Computed values

PET-OMat-S (machine-learned potential) gives Fe6NiPt (P4/mmm) (2 + 2 superlattice) (remark: doubtful: it relaxed to a cell whose proportions differ from the given one's by over 8%) a cell volume per atom of 12.3 Å3/atom.

PET-OMat-S (machine-learned potential) predicts that Ga2AlInN2As2 (P3m1) (1 + 1 superlattice) has a bulk modulus B_0 of 76 GPa.

vdW-DF predicts that SnGeSi4 (I-4m2) (1 + 1 superlattice) has an E_form of 0.11 eV per atom.

DFT-PBEsol predicts that Ga3Al3P2As2Sb2 (Pm) (1 + 1 superlattice) has an avg. distance from Al to its 4 NNs of 2.496 Å and an avg. distance from Ga to its 4 NNs of 2.492 Å.

DFT (LDA) predicts that ZrSe2 (P-3m1) has a cell volume per atom of 23.7 Å3/atom.

MACE-MPA-0 (machine-learned potential) predicts that Sn2Cu2AuAg (P4/mmm) (2 + 2 superlattice) has a cell volume per atom of 18.8 Å3/atom.

PET-OMat-S (machine-learned potential) gives PdTiHfZrSi4 (Pm) (1 + 1 superlattice) an E_form of -0.63 eV per atom.

Experiment gives Al (Fm-3m) a density of 2.699 g/cm³ (99.996% Al). DFT-PBEsol predicts that hcp Al has a mass density of 2.748 g/cm3, an average nearest-neighbor distance ⟨d_NN⟩ of 2.825 Å, a unit-cell parameter a of 2.825 Å, a lattice parameter c of 4.721 Å and an avg. distance from Al to its 12 NNs of 2.847 Å.

DFT-PBE predicts that ordered Mg0.5Zn0.5S0.5Se0.25Te0.25 (Pm) (1 + 1 superlattice) has an E_form of -0.92 eV per atom.

DFT-PBE predicts that Mg2CdAs2 (P-4m2) has a computed band-gap energy of 0.00 eV.

DFT-HSE06 predicts that a free-standing 2D crystal of ScSbTe3 (two layers, turned 180°, Te over Te) (remark: doubtful: the step to a band edge, which was taken from another method's bands, may not hold here) has a computed E_g^dir of 0.350 eV.

DFT-PBE predicts that CuPtRuTi (Pmmm) (remark: doubtful) has a mean density of states in a window of roughly ±0.4 eV centred on E_F of 0.700 states/eV per atom.

PET-MAD-S 1.6+D3(BJ) (machine-learned potential) gives a free-standing 2D crystal of AsSbSe2Te (two layers, turned 180°, Se over As) an interlayer binding energy E_b of the two sheets of 0.357 J/m2.

DFT-PBEsol predicts that ordered Cd0.5Zn0.5O (P-4m2) has a computed band-gap energy of 0.00 eV.

Measurements on PtCs2C2 (P-3m1) find a volume of 28.71 Å³/atom (diffraction). PET-MAD-S 1.6 (machine-learned potential) gives PtCs2C2 (P-3m1) a cell volume per atom of 29.0 Å3/atom.

DFT-HSE06 predicts that a free-standing 2D crystal of ordered InSe0.5S0.5 (two layers, turned 180°, Se over In) (remark: doubtful) has a VBM depth below vacuum of 6.50 eV.

rev-vdW-DF2 gives a free-standing 2D crystal of CrPI (two layers, parallel, P over a hollow) (remark: doubtful) a workfunction of 4.60 eV.

rSCAN predicts that AlKF4 (I-4m2) has a m_h* (harmonic average over directions) of 3.576 m0.

DFT-r2SCAN predicts that ordered AgAl0.5In0.5Te2 (I-4) (1 + 1 superlattice) has a cell volume per atom of 32.4 Å3/atom.

PET-OMAD-S+D3(BJ) (machine-learned potential) predicts that Cd3STeSe (Pmm2) (1 + 1 superlattice) has a bulk modulus B_0 of 54 GPa.

DFT (LDA) predicts that TaNb5N6 (P-62m) has a mean density of states in a window of roughly ±0.4 eV centred on E_F of 0.203 states/eV per atom.

Experiment gives FeCoNi (alloy, Fm-3m) a bulk modulus of 177 GPa (from single-crystal sound velocities). PET-OMat-S (machine-learned potential) predicts that FeCoNi (Pmc21) (2 + 2 superlattice) has a bulk modulus B_0 of 126 GPa.

DFT-PBE gives CuLiAg2Ti4 (P4mm) (1 + 1 superlattice) a mass density of 5.926 g/cm3, an average nearest-neighbor distance ⟨d_NN⟩ of 2.759 Å, a unit-cell parameter a of 2.896 Å, a lattice parameter c of 15.96 Å, an avg. distance from Cu to its 14 NNs of 2.934 Å and an avg. distance from Li to its 14 NNs of 3.104 Å.

DFT-PBEsol predicts that GaAlAsP (Pmm2) (1 + 1 superlattice) has a m_h* (harmonic average over directions) of 0.211 m0.

rev-vdW-DF2 predicts that WTeSe (P63mc) has a unit-cell parameter a of 3.423 Å, a lattice parameter c of 13.58 Å, a mass density of 9.408 g/cm3, an average nearest-neighbor distance ⟨d_NN⟩ of 2.617 Å and an avg. distance from W to its 6 NNs of 2.647 Å.

As measured, Ba0.5Sr0.5TiO3 (alloy, Pm-3m) has an optical gap of 3.05 eV (film, spin-coated at 5500 rpm on Si(100), annealed 850 C, reflectance Tauc plot). DFT-PBEsol gives ordered Ba0.5Sr0.5TiO3 (P4/mmm) (2 + 2 superlattice) a computed band-gap energy of 1.79 eV.

DFT-r2SCAN gives a sheet of HfSe2 (two layers, turned 180°, Se over a deeper Se) (remark: doubtful) a conduction band minimum below the vacuum level of 4.98 eV.

PBE+D3(BJ) predicts that a free-standing 2D crystal of ordered In0.5Ga0.5Se (two layers, turned 180°, Se over In) has a unit-cell parameter a of 3.892 Å, an average nearest-neighbor distance ⟨d_NN⟩ of 2.572 Å, a distance between the outermost atomic planes of 13.35 Å and a vertical separation of the two layer centers of 8.220 Å.

PET-OMAD-S (machine-learned potential) predicts that ordered Hf0.5Ti0.5NbCN (P3m1) (1 + 1 superlattice) has a bulk modulus B_0 of 262 GPa.

In the lab, GaLiSe2 (Pna21) shows a volume of 22.98 Å³/atom (diffraction). DFT-PBEsol predicts that GaLiSe2 (P-3m1) has a cell volume per atom of 18.9 Å3/atom.

PET-MAD-S 1.6+D3(BJ) (machine-learned potential) gives Cs2MgCdBr6 (P-6m2) (2 + 2 superlattice) an E_form of -1.89 eV per atom.

DFT-PBEsol predicts that NbZrCN (P4mm) (4 + 4 superlattice) has a computed band-gap energy of 0.00 eV.